{"formula": "W4CuAl3", "sg": "No. 156", "xc": "DFT-PBEsol", "ΔEf [eV/atom]": 0.19}
{"formula": "ordered AgGaSe0.5S0.5Te", "sg": "No. 5", "case": "+0.5% biaxial strain parallel to (001)", "xc": "DFT-r2SCAN", "lowest optical phonon frequency at Γ (imaginary shown as negative) [1/cm]": 25.82}
{"formula": "PdNiAuIn", "sg": "No. 47", "case": "(001) biaxial strain, ε∥ = -3%, ε⊥ = 0", "xc": "OFR2", "theoretical band gap Eg [eV]": 0.00}
{"formula": "Au2GeSSe2", "sg": "No. 44", "xc": "DFT-r2SCAN", "near-Fermi-level density of states (DOS, window half-width ≈ 0.2 eV) [states/eV per atom]": 0.374}
{"formula": "LaTi2Si4", "sg": "No. 139", "xc": "DFT-r2SCAN", "crystallographic density Dx [g/cm³]": 4.793, "mean distance to the closest neighbouring atom [Å]": 2.607, "lattice constant a [Å]": 6.582, "lattice constant c [Å]": 5.550, "mean bond length between the Si site and its 11 nearest neighbours [Å]": 2.863}
{"formula": "La2GaNiB2N2", "sg": "No. 115", "xc": "DFT-PBEsol", "bulk modulus B [GPa]": 154}
{"formula": "BaCdBO3F", "sg": "No. 174", "xc": "DFT-HSE06", "theoretical Eg^dir [eV]": 5.224}
{"formula": "Ag2Rh3Zn", "sg": "No. 123", "xc": "PBEsol+DMFT", "largest screened d-shell local moment in the paramagnetic phase [Bohr magnetons]": 0.368, "largest instantaneous d-shell magnetic moment [Bohr magnetons]": 1.277, "mass enhancement m*/m": 1.393}
{"formula": "GeO2 (germania)", "sg": "No. 33", "case": "under uniaxial strain of -0.5% in the [100] direction", "lab value": "unstrained GeO2 (P42/mnm): static permittivity 14.5 (single crystal, in the basal plane, infrared reflectance)", "xc": "DFT-r2SCAN", "static dielectric constant κ": 5.1}
{"formula": "K2Pt3Se4", "sg": "No. 69", "xc": "DFT-r2SCAN", "conduction-band effective mass [m₀]": 0.57}
{"formula": "beta-GaS", "sg": "P63/mmc", "lab value": "smallest direct gap 2.83 eV (single crystal, 298 K, peak position, possibly excitonic, reflection peak)", "xc": "DFT (LDA)", "theoretical Eg^dir [eV]": 1.476}
{"formula": "antiperovskite La3InN", "xc": "DFT-HSE06", "theoretical band gap Eg [eV]": 0.00}
{"formula": "TaMo3", "sg": "No. 71", "case": "strained +4.5% in shear between [010] and [001]", "xc": "DFT-HSE06", "theoretical band gap Eg [eV]": 0.00}
{"formula": "CsBrF2", "sg": "No. 58", "case": "+1% biaxial strain parallel to (010)", "xc": "DFT-r2SCAN", "static dielectric constant κ": 5.2}
{"formula": "Cu2ZnSnSeTe3", "sg": "No. 8", "xc": "MACE-MPA-0 (machine-learned potential)", "bulk modulus B [GPa]": 45}
{"formula": "GeP2", "sg": "Pa-3", "xc": "HSE12s", "theoretical band gap Eg [eV]": 0.00}
{"formula": "Cs2MgI4", "sg": "I4/mmm", "xc": "TASK", "theoretical band gap Eg [eV]": 4.72}
{"formula": "CsPbO6I", "sg": "No. 149", "case": "under an applied pressure of 20 GPa", "xc": "DFT-r2SCAN", "lattice constant a [Å]": 5.444, "lattice constant c [Å]": 4.974, "crystallographic density Dx [g/cm³]": 7.324, "mean distance to the closest neighbouring atom [Å]": 1.983, "shortest Cs nearest-neighbour distance [Å]": 2.635, "largest Cs–ligand distance in the first coordination shell [Å]": 2.635}
{"formula": "SrSe3", "sg": "No. 7", "xc": "DFT-r2SCAN", "lattice constant a [Å]": 5.363, "b [Å]": 7.415, "lattice constant c [Å]": 7.513, "crystallographic density Dx [g/cm³]": 4.635, "mean distance to the closest neighbouring atom [Å]": 2.570, "cell angle beta (conventional cell) [degrees]": 128.9}
{"formula": "Li4AgAu3Se4", "sg": "No. 12", "xc": "DFT-HSE06", "remark": "doubtful: it relaxed to a cell whose proportions differ from the given one's by over 8%", "conduction-band effective mass [m₀]": 0.32}
{"formula": "H4PbNCl3", "sg": "No. 146", "xc": "PET-MAD-S 1.6 (machine-learned potential)", "polycrystalline shear modulus in the Voigt-Reuss-Hill approximation [GPa]": 6.02, "Hill Young's modulus EH [GPa]": 16.76, "elastic constant C11 [GPa]": 32.29, "elastic constant C12 [GPa]": 22.99, "elastic constant C13 [GPa]": 20.57, "elastic constant C33 [GPa]": 39.35}
{"formula": "LaCuZn2", "sg": "No. 160", "xc": "MACE-MPA-0 (machine-learned potential)", "remark": "without LO-TO splitting", "maximum zone-center phonon frequency (no LO-TO splitting) [1/cm]": 182}
{"formula": "MgAu2SiSSe3", "sg": "No. 8", "xc": "DFT-PBEsol", "remark": "doubtful", "hole effective mass (harmonic mean over directions) [m₀]": 0.164}
{"formula": "ζ′-Au5Sn", "case": "under an applied pressure of 20 GPa", "lab value": "Au5Sn (R32) at ambient pressure: volume 17.88 Å³/atom (diffraction)", "xc": "OFR2", "atomic volume [Å³ per atom]": 16.2}